DFT results

When a neutral Ga-on-Pt antisite (4-fold site) in Sr2IrPt3Ga4 (space group P-4m2) (30-atom cell, from the pure elements) is calculated with PET-OMAD-S (machine-learned potential), the formation energy is 1.53 eV.

We ran PET-OMat-S+D3(BJ) (machine-learned potential) on Se substituting for S (site 2 of 6) in KP2BiS6 (space group P21) (1 in 24) and found that its substitution energy is 0.50 eV.

When antimony substituting for tellurium (4-fold site) in hexagonal K₆InTe₄Cl (space group P6₃mc, hexagonal) (1/8 substitution) is calculated with PBEsol+SOC, the net spin moment of the cell is 0.985 μB, the largest spin moment on one atom is 0.247 μB and the largest orbital moment on one atom, in size is 0.212 μB.

When iridium substituting for cobalt (site 3 of 5) in trigonal RuCo (space group P3m1, trigonal) (doped with 20% iridium) is calculated with MN15-L, the density of states within about 0.4 eV of the Fermi level is 0.975 states/eV per atom, the spin polarisation near the Fermi level is -14.81 %, the net spin moment of the cell is 8.495 μB and the largest spin moment on one atom is 2.164 μB.

When zinc substituting for nickel (next to 4 B, 4 Fe and 7 Ni) in monoclinic FeNi₃B₂ (space group C2, monoclinic) (doped with 8.33% zinc) is calculated with HSE06, the density of states within about 0.4 eV of the Fermi level is 0.278 states/eV per atom, the spin polarisation near the Fermi level is -22.38 %, the net spin moment of the cell is 11.64 μB and the largest spin moment on one atom is 2.962 μB.

When the neutral oxygen self-interstitial in cubic ordered KTa₀.₇₅Nb₀.₂₅O₃ (space group Im3̄m, cubic) (40-atom simulation cell, with respect to the elemental phases) is calculated with PBEsol, the formation energy is 1.70 eV.

We ran r2SCAN on rhombohedral Ge₇Si₆C₃ (space group R3m, rhombohedral) (remark: doubtful: it includes the strain energy of another functional's geometry) and found that its formation energy is 0.41 eV/atom.

When a (101̄0)-oriented hexagonal Sr₂Zn₆Ga₃ surface (space group P6̄2m, hexagonal) (20.0-Å-thick slab) is calculated with PBEsol, the surface energy is 0.77 J/m2.

We ran GW (G0W0@r2SCAN) on gallium substituting for boron (site 5 of 5) in orthorhombic magnesium heptaboride (space group Imma, orthorhombic) (1/56 substitution) and found that its computed widest gap near the Fermi level is 1.860 eV and its computed gap between filled and empty levels is 1.860 eV. Experimentally, undoped MgB7 (Imma) has a band gap of 1.9 eV (single crystal, UV-vis spectroscopy).

When copper substituting for magnesium in triclinic MgGa₂Se₂Te₂ (space group P1, triclinic) (1/5 substitution) is calculated with OFR2 (remark: doubtful: it includes the strain energy of another functional's geometry), the substitution energy is 2.31 eV.

We ran r2SCAN on triclinic Mg₂CuAs₂O₈ (space group P1̄, triclinic) and found that its largest spin moment on one atom is 0.700 μB.

We ran PET-OMat-S (machine-learned potential) on a neutral Ca interstitial in CaPt3B (space group P-31m) (30-atom cell, from the pure elements) and found that its formation energy is 3.74 eV.